Simulation summary

As measured, FeSb2O4 (P42/mbc) has an ordered moment of 3.8 μB (for Fe, 4.2 K). We ran LDA on schafarzikite (FeSb₂O₄) and found that its spin magnetic moment of Fe is 0.56 μB.
Measurements on InCdCsTe3 (C2/c) find a band gap of 1.78 eV (direct). When InCdCsTe₃ in C2/c, no. 15 (r2SCAN+rVV10 optimized structure) is calculated with G0W0 and the Wannier-Mott model, for the lowest exciton, which may be dark or indirect (remark: with the binding by the Wannier–Mott model), the calculated Eg^opt is 2.53 eV.
When OsCa₃LiO₆ in R3̄c, no. 167 is calculated with revPBE, the P-wave velocity is 5.65 km/s, the transverse speed of sound is 3.19 km/s and the T_Debye is 450 K.
Experiment gives YbNaS2 (R-3m) a band gap of 2.7 eV (optical absorption). When YbNaS₂ in R3̄m, no. 166 is calculated with r2SCANh, the calculated E_gap is 1.1 eV.